First-principles data

Calculations on Rh15Pt9Sn4 [C2/m] with r2SCAN yield an enthalpy of formation of -0.17 eV atom⁻¹. With r²SCAN+U, we obtain for O₁₂W₂Y₅ [No. 12] an enthalpy of formation of -3.38 eV atom⁻¹. Calculations on CaO₆Sn₂Sr [No. 26] with r²SCAN+rVV10 yield an enthalpy of formation of -2.56 eV atom⁻¹. With r2SCAN, we obtain for KNbO₃ [No. 2] an enthalpy of formation of -2.74 eV atom⁻¹. Measurements on KNbO3 (orthorhombic perovskite, Amm2) find a formation enthalpy of -1336 kJ/mol (powder, 298 K, oxide melt solution calorimetry with thermochemical cycle). With HSE06, we obtain for Ca₂MgO₆Te [No. 14] an enthalpy of formation of -2.37 eV atom⁻¹. With r2SCAN, we obtain for H₃HfNi [No. 63] an enthalpy of formation of -0.43 eV atom⁻¹. With r²SCANh, we obtain for K6Mo2O9 [Fm-3m] an enthalpy of formation of -2.07 eV atom⁻¹. With PBE0, we obtain for AlInO₈P₂ [No. 12] an enthalpy of formation of -2.43 eV atom⁻¹.